In experiments on Y2Si2O7 (C2/m), the thermal conductivity is 6.3 W/(m K) (polycrystal, 295 K, steady-state thermoreflectance). With Boltzmann equation in r²SCAN, we obtain for beta-yttrium disilicate (temperature: 300) a directionally averaged lattice thermal conductivity κ$_{L}$ at 300 K from the r2SCAN phonon BTE of 8.44 W/(m K), a lattice thermal conductivity along the least conductive direction at 300 K (BTE, r2SCAN) of 6.35 W/(m K), a max/min LTC anisotropy at 300 K (DFT-r2SCAN + BTE) of 1.68, a mean relative spectral width of the phonon modes at 300 K from Boltzmann transport theory at the r²SCAN level of 1.86 % and a fraction of the phonon thermal conductivity carried by interband tunneling at 300 K (r2SCAN BTE) of 3.48 %. Calculations on BeAl2GeAs4 [I-42m] with DFT-r2SCAN yield a calculated electronic band gap of 1.08 eV. With DFT-PBEsol, we obtain for B5CN4 [I-4] a ΔE$_{f}$ of -0.91 eV/atom. Calculations on BeGe$_{2}$Mg$_{2}$Ni [P-4m2] with DFT-r2SCAN yield a density of 4.72 g cm⁻³, a decomposition energy (negative if stable) of 96 meV atom⁻¹ and an electronic density of states at the Fermi level N(E$_{F}$) of 0.31 per eV per atom. Calculations on BaCdSb$_{2}$Zn [Pnma] with HSE06+D3 yield a volume per atom of 28.1 Å³ per atom. Calculations on GaNa$_{8}$Pd [P4/nmm] with r²SCAN, from the optical spectrum yield a plasma frequency of the conduction electrons of 4.80 eV. With DFT-r2SCAN, we obtain for Au$_{2}$O$_{4}$PRb [I-42d] a ΔE$_{f}$ of -1.40 eV/atom. With DFT-r2SCAN, we obtain for BaCCaN$_{2}$O$_{3}$Si [Cc] a calculated electronic band gap of 4.17 eV. With an optimally tuned hybrid (PBE-based, with a spin-orbit correction), we obtain for AlSe$_{3}$Tl [Cc] a min. direct gap minus E$_{g}$ (optimally tuned hybrid DFT) of 0.08 eV. With DFT-r2SCAN, we obtain for CaGdO$_{7}$TaTi [Imma] a density of 6.55 g cm⁻³, a decomposition energy (negative if stable) of 25 meV atom⁻¹ and a cohesive energy of 6.97 eV/atom. With rev-vdW-DF2, we obtain for Te$_{3}$Ti$_{2}$ [P6$_{3}$/mmc] a ΔE$_{f}$ of -0.68 eV/atom. Calculations on C$_{4}$Sc$_{2}$Zr [P4/mmm] with DFT-r2SCAN yield a density of 4.55 g cm⁻³, a decomposition energy (negative if stable) of 26 meV atom⁻¹, a cohesive energy of 6.94 eV/atom and an electronic density of states at the Fermi level N(E$_{F}$) of 0.32 per eV per atom. Experiment gives Mg3N2 (Ia-3) a band gap of 2.8 eV. Calculations on Mg3N2 [Pbcn] with DFT-HSE06 yield a calculated E$_{g}$^dir of 2.60 eV. Calculations on N$_{6}$YZr$_{4}$ [Cmcm] with DFT-r2SCAN yield a bulk elastic modulus of 217 GPa. With r²SCAN+U, we obtain for Cs2MnO4 [Pnma] a bulk elastic modulus of 26 GPa. With the Bethe-Salpeter equation for an X-ray absorption spectrum (on r²SCAN's bands), we obtain for Cs(OF2)(PF6) [P21/c] (element: O) an O K-edge XANES first-peak cross section (BSE) of 10.66 Mb. Calculations on Ba$_{2}$FeO$_{6}$W [I4/mmm] with r²SCAN+U yield a bulk elastic modulus of 136 GPa. With r²SCAN+rVV10, we obtain for BiO(IO3) [Pca21] a density of 7.52 g cm⁻³, a decomposition energy (negative if stable) of -45 meV atom⁻¹ and a cohesive energy of 3.43 eV/atom. Calculations on Ag$_{6}$LiPd [Fm-3m] (spin-orbit: if heavy) with DFT-r2SCAN yield a phonon-limited resistivity at 300 K along the most conductive direction (r2SCAN, with any spin-orbit correction) of 3.75 micro-ohm cm, a resistivity along the most resistive direction divided by that along the least resistive (r²SCAN, any spin-orbit correction included) of 1.00, a phonon contribution to the resistivity at 77 K from Ziman's formula with the r2SCAN functional and any spin-orbit coupling (SOC) correction of 0.68 micro-ohm cm, a phonon-limited TCR at 300 K (r2SCAN, including any SOC correction) of 0.355 % per K, an electron momentum relaxation time at 300 K (Drude model) of 34.5 fs and an intraband plasma energy at the r2SCAN level of 6.15 eV. With DFT-r2SCAN, we obtain for O$_{9}$Rb$_{2}$Si$_{4}$ [P-1] a magnetic moment per atom of 0.00 μB/atom. With DFT-r2SCAN, we obtain for TaCo3 [P63/mmc] a bulk elastic modulus of 213 GPa. With DFT-r2SCAN, we obtain for Rb3B3C12N3H2 [P321] a magnetic moment per atom of 0.00 μB/atom. With DFT-r2SCAN, we obtain for N$_{4}$Rb$_{2}$ReY [Pc] a G-modulus of 16 GPa and an E of 42 GPa. Calculations on BiCa$_{4}$Sb$_{3}$ [Pm-3m] with r²SCAN, for the best-conducting or the mean polarisation (remark: above a zero of ε1 at 0.94 eV that is too damped to count) yield a lowest plasmon energy for the electric field along the most conductive direction or averaged over directions of 2.14 eV.